First-principles data

Compound  Symmetry  Case  Method  Remark  Result  experimental value
O3-ScNaO2  -  +4.5% (0001) biaxial strain  rSCAN  -  mean atomic volume 12.4 Å3/atom  unstrained ScNaO2 (R-3m): volume = 11.77 Å³/atom (diffraction)
tetragonal P2TaNbO8  I-4m2, #119  -  LDA  -  crystallographic density D_x 6.168 g/cc; nearest-neighbor distance averaged over all atoms 1.649 Å; unit-cell parameter a 6.565 Å; lattice parameter c 5.794 Å; average distance from the P site to its 4 nearest neighbors 1.546 Å  -
rhombohedral ScInO3  R32, #155  -  PBEsol  -  Hill shear modulus 67.43 GPa; modulus of elasticity (Hill average) 178.8 GPa; elastic stiffness constant C11 286.5 GPa; elastic stiffness constant C12 150.7 GPa; elastic stiffness constant C13 115.6 GPa  -
PtTaS4  -  2D sheet, isotropic in-plane strain of +1.5%  PET-MAD-S 1.6 (machine-learned potential)  -  lowest zone-centre optic mode frequency (negative when imaginary) -92.82 cm⁻¹  -
monoclinic ordered Sn0.5Ge0.25Si0.25  Pm, #6  -1% strain applied along the [001] axis  PBE  -  unit-cell parameter a 7.514 Å; length of lattice vector b 4.331 Å; lattice parameter c 14.04 Å; crystallographic density D_x 4.917 g/cc; nearest-neighbor distance averaged over all atoms 2.557 Å; shortest center-to-vertex distance in the Ge coordination polyhedron 2.477 Å  -
Ba2TiSnO6  P4/mmm  +3% biaxial strain in the (110) plane  rigid-ion Morse (force field)  -  mean atomic volume 13.9 Å3/atom  -
WMoSe2Te2  P-6m2  -2.25% biaxial strain in the (0001) plane  PBE+D3(BJ)  without LO-TO splitting  highest optical phonon frequency at Γ 344 cm⁻¹  -
SiO2  Cc  +3.6% shear strain between [100] and [010]  PBEsol  -  conduction-band effective mass 0.56 m_e  SiO2 (amorphous): electron mass = 0.5 m_e (film, tunnelling effective mass, thermally grown thin oxide, Fowler-Nordheim tunnelling)
SnZrS2  R-3m  at 0.5 GPa  LDA  -  mean atomic volume 21.0 Å3/atom  -
hexagonal ordered Si0.5Sn0.5  P6_3mc, #186  under 2 GPa  r2SCAN  -  enthalpy relative to the I-4m2 phase -239.7 meV per atom  -
Cu6Hg3As4S12  R3  +3% uniaxial strain along [0001]  MACE-MPA-0+D3(BJ) (machine-learned potential)  -  mean atomic volume 20.4 Å3/atom  unstrained Cu6Hg3As4S12 (R3): volume = 20.31 Å³/atom (diffraction)
orthorhombic Al2GaP3  Imm2, #44  constrained to the GaAl2As3 lattice  PBE  without LO-TO splitting  highest optical phonon frequency at Γ 367 cm⁻¹  -
tetragonal Ga2LiNaTe4  P-42c, #112  -  PET-MAD-S 1.6 (machine-learned potential)  -  S-wave velocity of the polycrystalline material 1.513 km s⁻¹; Debye characteristic temperature from elastic data 159.5 K  -
orthorhombic VMoW2S8  Pmm2, #25  -  r2SCAN+rVV10  -  calculated bandgap energy 0.00 eV  -
monoclinic NiPd2PtSi4  Pm, #6  -  LDA  -  near-Fermi-level density of states (DOS, window half-width ≈ 0.2 eV) 0.273 states/eV per atom  -
orthorhombic MgGe2O4  Imma, #74  constrained to the MgSn2O4 lattice  LDA  -  nearest-neighbor distance averaged over all atoms 1.975 Å; average distance from the Ge site to its first coordination shell 2.098 Å  -
HfZr3Si4  Pmmm  -  PBEsol  -  mean atomic volume 17.4 Å3/atom  -
CdTiO2Se  P4/mmm  -  PBE  -  calculated bandgap energy 0.00 eV  -
tetragonal ordered Hf0.5Ti0.5O2  I4_1md, #109  -  TPSS  doubtful  conduction-band effective mass 1.34 m_e  -
tetragonal SnNbBa2O6  I4/m, #87  constrained to the Sr2NbSnO6 lattice  PBEsol  -  near-Fermi-level density of states (DOS, window half-width ≈ 0.2 eV) 0.783 states/eV per atom  -
paraelectric NbLiO3  R-3c, #167  under 12 GPa  PBE  doubtful  hole eff. mass (directional harmonic avg.) 0.812 m_e  -
tetragonal ZnSn2CuO4  P4mm, #99  -  PBE+D3(BJ)  -  E_form -1.04 eV/atom  -
Fe2SeTe  P3m1  -  PW91  -  net spin moment 0.00 Bohr magnetons per atom  -
wurtzite CdS  P63mc  +1.2% biaxial strain in the (11-20) plane  PBEsol  -  unit-cell parameter a 4.154 Å; lattice parameter c 6.801 Å; crystallographic density D_x 4.783 g/cc; nearest-neighbor distance averaged over all atoms 2.532 Å; shortest center-to-vertex distance in the Cd coordination polyhedron 2.532 Å; largest Cd–ligand distance in the first coordination shell 2.542 Å  unstrained CdS (greenockite, hexagonal, P63mc): density = 4.82 g/cm³; unstrained CdS (hexagonal, P63mc): a = 4.137 Å
rhombohedral ordered ZnSe0.25Te0.75  R3m, #160  -  PBE  -  E_form -0.51 eV/atom  -
Au  Fm-3m  at 4 GPa  PW91  -  near-Fermi-level density of states (DOS, window half-width ≈ 0.2 eV) 0.288 states/eV per atom; average band velocity magnitude at E_F 13.41 10⁵ m/s  -
tetragonal Al2GaInN4  I-42m, #121  applied [100]–[001] shear of +2.25%  PBEsol  -  calculated E_g^dir 1.695 eV  -
tetragonal HfGeTi2O8  P422, #89  -  PBE  -  calculated E_g^dir 0.503 eV  -
beta-GaN  -  -  optB88-vdW  -  calculated bandgap energy 1.60 eV  band gap = 3.23 eV (zincblende, 298 K)
CdZnO2  Pmc21  +3% uniaxial strain along [001]  PET-OMAD-S (machine-learned potential)  -  mean atomic volume 13.9 Å3/atom  -
rhombohedral Sn2Co3Ag3  R-3m, #166  -  PBEsol  -  net spin moment 0.40 Bohr magnetons per atom  -
monoclinic PtZrS4  P2/m, #10  -1.6% (100) biaxial strain  PBE+D3(BJ)-ATM  -  calculated bandgap energy 0.56 eV  -